Calculated properties

compound	symmetry	case	experimental value	theory	remark	net magnetic moment [μB/atom]
Co₅Ni	#10	(001)-plane biaxial strain: +1.5%	-	PBEsol	-	1.47
MnFe2Pd	P-6m2	on the lattice of MnFe2Co	-	PBE	doubtful	0.18
Y₄CoO₇	#2	-	-	r²SCAN	-	0.00
MnCo₃	#187	-	Co0.75Mn0.25 (alloy, Fm-3m): saturation moment per atom = 0.5 μB (magnetisation)	r²SCAN	-	2.10
MgCr₄Te₈	#166	-	-	PBE	-	0.83
NiTiF6	Fm-3m	-	-	PBE+U	-	0.25
FePtPdNi	#160	(10-10)-plane biaxial strain: +2%	-	LAK	-	1.09
Mn₂PdCdSb₂	#6	-	-	vdW-DF2	doubtful: the cells may differ in a second way, such as a distortion that only some of them made, so their differences needn't come from the stated change	0.02
Fe₃Co₄Ni₅	#10	+4.5% [001]/[010] shear strain	-	LDA	-	1.41
PbVSe3	Pm-3m	-	-	revPBE	not the ground state; doubtful	0.26
NbZrCrN₃	#107	-	-	optB88-vdW	-	0.00
SrCaFe₂O₆	#123	-	-	PBEsol+U	-	0.81
antiperovskite Co₃ZnN	-	ferromagnetic order	-	r²SCAN	-	0.72
Fe₃B	#63	at the lattice parameters of Re₃B	-	PBE	-	1.86
Co₂ZrWO₈	#38	-	-	r²SCAN+rVV10	not the ground state	0.67
TiMnGa₂	#65	-	-	PBEsol	-	0.55
Sr₂TiMnO₆	#123	+2.4% strain along the [110] axis, no transverse cell relaxation	-	PBEsol	not the ground state	0.30
La₃TiO₆	#189	-	-	SCAN	-	0.07
MoTiS₄	#115	-	-	r²SCAN	-	0.33
SbNi₆PO₁₂	#216	-	-	r²SCAN	-	0.50
MnPtNi₂	#47	+1% strain applied along the [001] axis	-	PBE	-	1.25
NaEuTl₂	#123	-	-	PBEsol	-	1.78
CoAuIn₂	#65	(100)-plane biaxial strain: +3%	-	PBEsol	-	0.29
NaCl-type TbN	-	-	saturation moment per atom = 3.15 μB (0 K)	PBEsol	-	3.04
PtMn₂	#71	-	-	LDA	not the ground state	0.00
IrCoAl₂	#123	+2% strain applied along the [110] axis	-	PBE	-	0.07
Fe₂RuNi	#123	-	-	PBE	not the ground state; doubtful	1.59
CoNiIn2	P4/mmm	+2% biaxial strain in the (100) plane	-	WC	-	0.11
FePtNi₆	#123	(001)-plane biaxial strain: -1.5%	-	PBEsol	-	0.82
IrMoO4	Cmmm	at 20 GPa	-	PBE	not the ground state	0.15
TlMnF3	Pm-3m	-	-	r²SCAN	-	0.00
LiMn2N2F2	Cm	-	-	PBE	not the ground state	1.00